With PET-OMat-S (machine-learned potential), we obtain for Cs2PdC2 in P-3m1 (at 1 GPa) (remark: without LO-TO splitting) a highest Γ-point phonon frequency of 1839 cm-1. In the lab, Cs2PdC2 (P-3m1) at ambient pressure shows a highest zone-centre phonon of 1841 cm⁻¹ (powder, Raman). Calculations on InGaAlAs3 in P3m1 with PET-OMat-S (machine-learned potential) (remark: without LO-TO splitting) yield a highest Γ-point phonon frequency of 345 cm-1. With r²SCAN, we obtain for a two-dimensional structure of S4TaW (uniaxial ΔL/L0 = +1.5% along the in-plane direction orthogonal to a shortest lattice vector) (remark: without LO-TO splitting) a highest Γ-point phonon frequency of 403 cm-1. Calculations on CdS in P6_3mc, no. 186 (lattice fixed to that of CdSe) with PBE+D3(BJ) (remark: without LO-TO splitting) yield a highest Γ-point phonon frequency of 244 cm-1. Experiment gives CdS (F-43m) a highest zone-centre phonon of 246 cm⁻¹ (film, 4.1 nm, 100 K, in situ resonant Raman). With LDA, we obtain for Ge3Si in P3m1 (-1.5% biaxial strain in the (0001) plane) (remark: without LO-TO splitting) a highest Γ-point phonon frequency of 416 cm-1. With MACE-MPA-0 (machine-learned potential), we obtain for alpha-MoSi2 in I4/mmm, no. 139 (under biaxial strain of +1.5% in the (110) plane, other dimensions fixed) (remark: without LO-TO splitting) a highest Γ-point phonon frequency of 371 cm-1. Measurements on unstrained MoSi2 (I4/mmm) find a highest zone-centre phonon of 440 cm⁻¹ (Raman scattering). With PET-MAD-S 1.6+D3(BJ) (machine-learned potential), we obtain for InS2Se2Ta in Pm, no. 6 (+1% (100) biaxial strain) (remark: without LO-TO splitting) a highest Γ-point phonon frequency of 333 cm-1. With MACE-MPA-0 (machine-learned potential), we obtain for Ge4Se5Sn in R-3m, no. 166 (remark: without LO-TO splitting) a highest Γ-point phonon frequency of 184 cm-1. Calculations on AgF2H in R-3m, no. 166 with r²SCAN+D4 (remark: without LO-TO splitting) yield a highest Γ-point phonon frequency of 1469 cm-1. Calculations on SSeTi in P3m1, no. 156 with optB88-vdW (remark: without LO-TO splitting) yield a highest Γ-point phonon frequency of 344 cm-1. Calculations on LiNaO in P4/nmm, no. 129 (under biaxial strain of -2.4% in the (001) plane, other dimensions fixed) with PBEsol (remark: without LO-TO splitting) yield a highest Γ-point phonon frequency of 616 cm-1. With rVV10, we obtain for CdI2-type I2Mg in P-3m1, no. 164 (+1.6% (0001) biaxial strain) (remark: without LO-TO splitting) a highest Γ-point phonon frequency of 238 cm-1.